At the r²SCAN0+SOC level, In2O6BrCl (space group R3m) shows a computed smallest valence-to-conduction band gap at the same k-point of 5.427 eV. According to r2SCAN meta-GGA, Nb4GaC2 (space group R-3m) (uniaxially strained by -2% along [11-20]) has a lattice constant c of 35.56 Å, a mass density of 7.756 g/cc, a mean nearest-neighbor separation of 2.268 Å, a shortest Ga nearest-neighbour distance of 2.842 Å, a largest Ga–ligand distance in the first coordination shell of 3.136 Å and a mean lateral strain ε_lat of 0.570 %. At the WC level, LaCuGa3 (space group I4mm) (uniaxially strained by +2% along [110]) shows an atomic volume of 19.0 A^3/atom. When unstrained LaCuGa3 (I4mm) is measured, the volume is 19.17 Å³/atom (293 K, diffraction). At the SCAN level, LiSeAsS (space group Cm) (under biaxial strain of +0.5% in the (100) plane) shows a strain-induced change in total energy of 0.132 meV/atom and a mean in-plane normal stress in the tension-positive convention of 0.449 GPa. At the DFT (PBEsol) level, Co4PdPt (space group Cm) (using the Co4PdNi cell parameters) shows a total magnetic moment per atom of 1.23 μB per atom. According to HSE06 hybrid DFT, Sr3Ga3Ge2TaO14 (space group P321) (+3% biaxial strain in the (0001) plane) (remark: doubtful) has a harmonic mean of the directional hole effective masses of 2.956 mₑ. According to DFT (PBEsol), ScPt5In2 (space group I4/mmm) has a ΔHf of -0.70 eV/atom. At the DFT (PBEsol) level, Sr2LuNbO6 (space group C2/m) shows a ΔHf of -3.22 eV/atom. At the DFT-LDA level, MgZrAu (space group P-62m) (using the MgZrPd cell parameters) shows a mean density of states in a window of roughly ±0.2 eV centred on EF of 0.759 states/eV per atom. At the mBJ level, high-temperature hexagonal BaAl2O4 (under biaxial strain of +2.4% in the (0001) plane) shows a computed smallest valence-to-conduction band gap at the same k-point of 6.276 eV. In experiments on BaAl2O4 (P63), the optical gap is 6.5 eV (roughly, at 10 K, by ultraviolet excitation spectroscopy, on a powder). According to r2SCAN meta-GGA, Sr2PbO4 (space group I4/mmm) has a ΔHf of -2.22 eV/atom. Experiment gives Sr2PbO4 (Pbam) a formation enthalpy of -1565 kJ/mol (powder, 298.15 K, isoperibol solution calorimetry in 6M HCl). According to optB88-vdW, MnRh2Ge4 (space group P4/mmm) has a mean density of states in a window of roughly ±0.4 eV centred on EF of 0.603 states/eV per atom.